Simulation summary

Formula & Space group & System & Method & Remark & Result & expt. \\
\hline
orthorhombic BaBr$_{2}$ & Pnma, orthorhombic & external pressure of 4 GPa & GGA-PBEsol & - & frequency of the lowest Γ-point optical mode (negative values denote imaginary frequencies) 43.54 cm^-1; orientationally averaged electronic relative permittivity ε$_{r}$,∞ 4.170; direction-averaged n(0) 2.042 & BaBr2 (Pnma) at ambient pressure: refractive index 1.75 (at 589 nm, 298 K) \\
LiPdGa$_{2}$ intermetallic & Fm$\bar{3}$m, cubic & - & AM05 & - & frequency of the lowest Γ-point optical mode (negative values denote imaginary frequencies) 136.4 cm^-1 & - \\
barium strontium titanium oxide BaSrTi$_{2}$O$_{6}$ & Cm, monoclinic & (001) biaxial strain, ε = +1% & rigid-ion Morse (force field) & doubtful & frequency of the lowest Γ-point optical mode (negative values denote imaginary frequencies) 115.2 cm^-1 & - \\
MnFeNi & P3m1 & - & MEAM (force field) & - & frequency of the lowest Γ-point optical mode (negative values denote imaginary frequencies) 94.45 cm^-1 & - \\
Ba3CaBr8 & Pm-3m & - & GGA-PBE & - & frequency of the lowest Γ-point optical mode (negative values denote imaginary frequencies) -32.86 cm^-1; orientationally averaged electronic relative permittivity ε$_{r}$,∞ 3.318; direction-averaged n(0) 1.821; Δn (n$_{e}$ − n$_{o}$) 0.000 & - \\
lithium iron nitride LiFeN & P6$_{3}$mc, hexagonal & uniaxial [0001] strain of +1.5% & GGA-PBEsol & - & frequency of the lowest Γ-point optical mode (negative values denote imaginary frequencies) 57.24 cm^-1 & - \\
Ba2ZnMoO6 & Fm-3m & at 8 GPa & GGA-PBEsol & - & frequency of the lowest Γ-point optical mode (negative values denote imaginary frequencies) 117.0 cm^-1; orientationally averaged electronic relative permittivity ε$_{r}$,∞ 5.479; direction-averaged n(0) 2.341; Δn (n$_{e}$ − n$_{o}$) 0.000 & - \\
cobalt platinum silicide CoPt$_{3}$Si$_{8}$ & R$\bar{3}$m, rhombohedral & - & PET-OMat-S (machine-learned potential) & - & frequency of the lowest Γ-point optical mode (negative values denote imaginary frequencies) 20.31 cm^-1 & - \\
Sc$_{5}$BN$_{6}$ & R32, rhombohedral & - & MACE-MPA-0 (machine-learned potential) & - & frequency of the lowest Γ-point optical mode (negative values denote imaginary frequencies) 68.66 cm^-1 & - \\
hafnium niobium titanium carbide Hf$_{2}$Nb$_{2}$TiC$_{5}$ & I4mm, tetragonal & - & PET-OMat-S (machine-learned potential) & - & frequency of the lowest Γ-point optical mode (negative values denote imaginary frequencies) 97.58 cm^-1 & - \\
InAl$_{2}$BSb$_{4}$ & R3m, rhombohedral & - & LDA & - & frequency of the lowest Γ-point optical mode (negative values denote imaginary frequencies) 31.85 cm^-1 & - \\
AlB2-type TaB$_{2}$ & - & (0001) biaxial strain, ε = +1.5% & PET-OMat-S (machine-learned potential) & - & frequency of the lowest Γ-point optical mode (negative values denote imaginary frequencies) 385.2 cm^-1 & - \\
AlW2 & Fmmm & - & GGA-PBEsol & - & frequency of the lowest Γ-point optical mode (negative values denote imaginary frequencies) -74.65 cm^-1 & - \\
manganese iron telluride Mn$_{2}$FeTe$_{3}$ & R$\bar{3}$c, rhombohedral & - & PET-OMat-S (machine-learned potential) & - & frequency of the lowest Γ-point optical mode (negative values denote imaginary frequencies) 69.62 cm^-1 & - \\
lead zirconium titanium oxide Pb$_{2}$ZrTiO$_{6}$ & P4mm, tetragonal & - & LDA & - & frequency of the lowest Γ-point optical mode (negative values denote imaginary frequencies) -30.27 cm^-1; orientationally averaged electronic relative permittivity ε$_{r}$,∞ 6.835; direction-averaged n(0) 2.614 & PbZr0.5Ti0.5O3 (alloy, P4mm): refractive index 2.54 (film, ellipsometry at 633 nm); PbZr0.5Ti0.5O3 (perovskite, P4mm): electronic permittivity 5.64 (film, spectroscopic ellipsometry) \\
In$_{3}$Ga intermetallic & Cmmm, orthorhombic & external pressure of 2 GPa & LDA & - & frequency of the lowest Γ-point optical mode (negative values denote imaginary frequencies) 23.09 cm^-1 & - \\
scandium indium oxide ScInO$_{3}$ & R32, rhombohedral & - & GGA-PBEsol & - & frequency of the lowest Γ-point optical mode (negative values denote imaginary frequencies) 155.8 cm^-1 & - \\
tungsten molybdenum sulfide WMoS$_{4}$ & - & sheet, biaxial strain ε$_{∥}$ = +2.25% & PET-OMAD-S (machine-learned potential) & - & frequency of the lowest Γ-point optical mode (negative values denote imaginary frequencies) 136.0 cm^-1 & - \\
ZnCd3Te4 & P-43m & -3.6% uniaxial strain along [110], other dimensions held & MACE-MPA-0 (machine-learned potential) & - & frequency of the lowest Γ-point optical mode (negative values denote imaginary frequencies) 28.01 cm^-1 & - \\
titanium molybdenum sulfide TiMo$_{3}$S$_{8}$ & P$\bar{6}$m2, hexagonal & - & rVV10 & - & frequency of the lowest Γ-point optical mode (negative values denote imaginary frequencies) 18.70 cm^-1 & - \\
cesium potassium bromide CsKBr$_{2}$ & P$\bar{3}$m1, trigonal & (0001) biaxial strain, ε = +1.5% & PET-OMat-S (machine-learned potential) & - & frequency of the lowest Γ-point optical mode (negative values denote imaginary frequencies) 45.13 cm^-1 & - \\
D022 TaAl$_{3}$ & - & - & PW91 & doubtful: differences from other cells or methods may come from unequal k-meshes, smearings or other settings & frequency of the lowest Γ-point optical mode (negative values denote imaginary frequencies) 154.8 cm^-1 & - \\
rock-salt SrSe & Fm$\bar{3}$m, cubic & (001) biaxial strain, ε = +2% & GGA-PBEsol & - & frequency of the lowest Γ-point optical mode (negative values denote imaginary frequencies) 117.3 cm^-1; orientationally averaged electronic relative permittivity ε$_{r}$,∞ 5.320; direction-averaged n(0) 2.306; Δn (n$_{e}$ − n$_{o}$) 0.011 & unstrained SrSe (Fm-3m): refractive index 2.22 (at 589 nm); unstrained SrSe (rock salt (B1), Fm-3m): electronic permittivity 4.33 \\
cesium hafnium chloride Cs$_{2}$HfCl$_{6}$ & Fm$\bar{3}$m, cubic & - & PET-OMat-S+D3(BJ) (machine-learned potential) & - & frequency of the lowest Γ-point optical mode (negative values denote imaginary frequencies) 50.24 cm^-1 & - \\